Formula	Space group	Case	measured	Method	Remark	Result
rhombohedral CaFCl	#166	-	-	rVV10	-	maximum phonon frequency at Γ (simulation cell) 344.2 cm^-1
tetragonal MgZnSSe	#115	+2% (001) biaxial strain	-	PBEsol	without LO-TO splitting	highest Γ-point phonon frequency 364 cm^-1
monoclinic HfSnSe2Te2	#12	-	-	rev-vdW-DF2	without LO-TO splitting	highest Γ-point phonon frequency 189 cm^-1
B2 VRu	Pm-3m	-	volume = 13.37 Å³/atom (diffraction)	r2SCAN+rVV10	-	volume 13.3 Å³/atom
Sc3MgGa2	P4/mmm	-	-	rVV10	doubtful: it includes the strain energy of another functional's geometry	formation energy from the elements -0.40 eV per atom
tetragonal WNi3In2	#123	-	-	TPSS	-	volume 14.3 Å³/atom
monoclinic Pb6S5Te	#12	-	-	r2SCAN	doubtful	electron effective mass 0.17 m_0
orthorhombic Y4PSb3	#65	-	-	PBEsol	-	volumetric mass density 5.806 g cm⁻³; average nearest-neighbor distance ⟨dNN⟩ 2.943 Å; lattice parameter along the a axis 8.506 Å; unit-cell parameter b 11.98 Å; lattice constant c 4.219 Å; mean bond length between the Y site and its 6 nearest neighbours 2.997 Å
tetragonal CaMg2NP	#123	-	-	PBEsol	-	G_VRH 70.14 GPa; aggregate Young's modulus Y (VRH) 164.6 GPa; elastic modulus C11 183.1 GPa; elastic modulus C12 56.53 GPa; elastic modulus C13 25.50 GPa
CdAlSbTe	R3m	-	-	LDA	-	formation energy from the elements -0.22 eV per atom
tetragonal ZrV3P2	#107	-	-	HSE06	-	average DOS within approximately ±0.2 eV of the Fermi level 0.484 states/eV per atom; G_VRH 82.44 GPa; aggregate Young's modulus Y (VRH) 217.1 GPa; elastic modulus C11 244.1 GPa; elastic modulus C12 205.6 GPa; elastic modulus C13 129.9 GPa
tetragonal Sc3Ni2Ga	#123	-	-	r2SCAN	-	volume 16.6 Å³/atom